Calculated properties

We ran PBE on AlBP2 (Pm) and found that its calculated band gap is 0.66 eV.
When NiCu3 (Cmmm) (+1.2% biaxial strain in the (100) plane) is calculated with LDA, the calculated band gap is 0.00 eV. In the lab, unstrained Cu0.75Ni0.25 (alloy, Fm-3m) shows a band gap of 0 eV (metallic, no gap).
We ran HSE06@PBE on CdSO4 (Cmcm) (with the lattice vectors of CaSO4) and found that its calculated band gap is 4.97 eV.
We ran PBEsol on NbBi2O6 (Pbca) (at 5 GPa) and found that its calculated band gap is 0.00 eV.
We ran LDA on PbCl$_2$ (Cmce) (at the lattice parameters of PbBr$_2$) and found that its calculated band gap is 2.74 eV. Experimentally, unstrained PbCl2 (orthorhombic, Pnma) has a band gap of 4.88 eV (298 K).
We ran HSE06@PBE on α-Li$_2$O and found that its calculated band gap is 6.66 eV. In the lab, it shows a band gap of 8.0 eV.
When Na2SnCl6 (Fm-3m) is calculated with PBE, the calculated band gap is 2.32 eV.
When ZrTe2 (Pa-3) is calculated with PBEsol, the calculated band gap is 0.00 eV.
We ran PBEsol on Ta$_2$TiN$_3$ (P$\bar{6}$) (at the lattice parameters of Ta$_2$VN$_3$) and found that its calculated band gap is 0.00 eV.
We ran PBEsol on Hf$_2$Si$_3$C$_5$ (P3m1) (under biaxial strain of +1% in the (11$\bar{2}$0) plane) and found that its calculated band gap is 1.07 eV.
We ran LDA on CrAlCl$_6$ (R3) and found that its calculated band gap is 1.74 eV.
We ran LDA on CdMnSe$_2$ (Pm) (under biaxial strain of +1% in the (100) plane) and found that its calculated band gap is 0.79 eV.